crystal, space group, observed, functional, result
Ca2Pd5Zn2In, P4/mbm, -, r²SCAN, reflectance trough wavelength 530 nm; dip reflectance 49 %
Bi2MnSnO6, R3, -, r²SCAN+U, average spin moment m_s per Mn site including the moments it induces 5 μB
caoxite (CaC2O4·3H2O), -, -, r²SCAN+rVV10, pressure derivative of the band gap 8.2 meV/GPa; theoretical band-gap deformation potential dE_g/d ln V -0.22 eV; theoretical V(∂E_g^dir/∂V) -0.52 eV; bulk modulus under hydrostatic loading 26.4 GPa
HfTiAs, P4/nmm, -, r²SCAN, avg. Bader vol. (Hf) 16.2 Å³; avg. Bader vol. (Ti) 12.3 Å³; avg. Bader vol. (As) 23.1 Å³
CsBiGeCl6, P312, -, HSE, theoretical energy band gap 4.0 eV
Li3CmSe3, R-3, -, r²SCAN, magnitude of the Cm spin magnetic moment with spin-orbit coupling 6.58 μB
U2O5, C2/c, -, r²SCAN+U, m_h* along c 21 m0
KW2O5(AsO4), P212121, "volume 14.65 Å³/atom (293 K, diffraction)", r²SCAN, cell volume per atom 15 A^3/atom
Rh5Ir4Zn, P4/mmm, -, r²SCAN, interband ε_2 at 3 eV 16; interband ε_2 at 5 eV 4.6
Sr2CuZn3Ge4, P-4m2, -, r²SCAN, "abs. cross section per particle volume (small sphere in water, 400–700 nm) 15 μm²/μm³; abs. cross section per particle volume (small sphere in water, 700–1350 nm) 6.3 μm²/μm³"
Hf5ZrRu6, Cmmm, -, r²SCAN, ρλ product along the least favorable axis 25.1 ×10⁻¹⁶ Ω m²
Ba2BiMnS5, Cmc21, -, r²SCAN+rVV10, average partial charge on barium by Bader partitioning 1.49 e; average partial charge on bismuth by Bader partitioning 1.34 e; average partial charge on manganese by Bader partitioning 1.22 e; average partial charge on sulfur by Bader partitioning -1.11 e
CsCu3Zn2V2O10Cl, C2, -, r²SCAN+U, V_zz(Cs) 0.86 ×10²¹ V/m²; EFG asymmetry parameter η at the Cs site 0.57; absolute value of the nuclear quadrupole coupling constant of cesium 0.072 MHz; maximum cesium nuclear quadrupole resonance (NQR) frequency 0.015 MHz; V_zz(Zn) -6.55 ×10²¹ V/m²; EFG asymmetry parameter η at the Zn site 0.05
RbCuBr2F, P21/m, -, r²SCAN+U+rVV10, ΔE_f -1.5 eV per atom
ErBi2O4Cl, P4/mmm, -, r²SCAN shifted to the HSE06 gap, ordinary refractive index at 589 nm 2.32; refractive index n_c at 589 nm 2.25
RbSrSbS4, P21/m, -, r²SCAN+rVV10, effective electron mass in the b direction 0.46 m0; electron effective mass along a direction 16° from [001] 1.1 m0; conduction-band effective mass 16° off the bc-plane normal 1.6 m0
Ca6PS4, Cmcm, -, HSE, theoretical minimum vertical gap between the valence and conduction bands 0.27 eV
TiPd5In4, P4/mmm, -, r²SCAN, Ti–Pd nearest-neighbor distance 2.70 Å; Pd–In nearest-neighbor distance 2.81 Å
CaIr4Zn8, I4/mmm, -, r²SCAN, N(E_F) 0.33 per eV per atom
Y2MgPt3Si4, P-4m2, -, r²SCAN, V_zz(Y) 3.91 ×10²¹ V/m²; EFG asymmetry parameter η at the Y site 0.10; V_zz(Mg) -0.60 ×10²¹ V/m²; EFG asymmetry parameter η at the Mg site 0.00; absolute value of the nuclear quadrupole coupling constant of magnesium 2.88 MHz; maximum magnesium nuclear quadrupole resonance (NQR) frequency 0.865 MHz
La2O2S, P63/mmc, -, r²SCAN, K/G 2.14; speed of longitudinal sound waves 5.45 km s⁻¹; shear sound velocity 2.92 km s⁻¹; average sound speed v_avg 3.27 km s⁻¹; T_Debye 358 K; minimum lattice thermal conductivity 0.85 W m⁻¹ K⁻¹
Mg2MnSc3S8, C2/m, -, r²SCAN, m_e* 0.74 m0
HfTiRh2, Cmcm, -, r²SCAN, partial DOS of Hf 5d states at E_F per eV and Hf atom 0.64; partial DOS of Ti 3d states at E_F per eV and Ti atom 1.19; partial DOS of Rh 4d states at E_F per eV and Rh atom 0.41
Mg3TiPt4, P4/mmm, -, r²SCAN, Mg–Pt nearest-neighbor distance 2.72 Å; Ti–Pt nearest-neighbor distance 2.72 Å
Ca3GeBr8, R-3m, -, r²SCAN+rVV10, effective mass of electrons in the (001) plane 0.55 m0; c-axis electron effective mass 1.6 m0
C2H8N8O6, P-1, -, r²SCAN+rVV10, energy above the ground-state hull 555 meV atom⁻¹; cohesive energy of the solid 3.93 eV per atom; ρ 1.93 g/cm³
LaAg2F11, Ibam, -, r²SCAN, ΔE_f -1.9 eV per atom
AgBiW2O8, C2/m, -, r²SCAN shifted to the HSE06 gap+SOC, energy at which direct absorption first reaches 1 per micrometre 3.58 eV; theoretical blueshift of the absorption onset from the bandgap 0.16 eV; energy at which direct absorption first reaches 10 per micrometre 4.24 eV; absorption coefficient at 589 nm from direct transitions 0.00 per μm; ideal solar cell efficiency for a 0.5 μm thick absorber with direct absorption only 0.9 %
Ca3Pd2Ag3, P-62m, -, r²SCAN, cell volume per atom 22 A^3/atom
Cr5Te6Se2, C2/m, -, r²SCAN, Fermi-level DOS including spin-orbit effects 0.28 per eV per atom
Hf2Zr3In, Pmc21, -, r²SCAN, CIELAB lightness L* 80; CIELAB red-green coordinate a* 0.00; b* (CIELAB color) 2; CIELAB chroma C* 2
BaCdAsF, P4/nmm, -, r²SCAN, V_zz(Ba) 4.41 ×10²¹ V/m²; EFG asymmetry parameter η at the Ba site 0.00; absolute value of the nuclear quadrupole coupling constant of barium 25.1 MHz; maximum barium nuclear quadrupole resonance (NQR) frequency 12.6 MHz; V_zz(Cd) -1.52 ×10²¹ V/m²; EFG asymmetry parameter η at the Cd site 0.00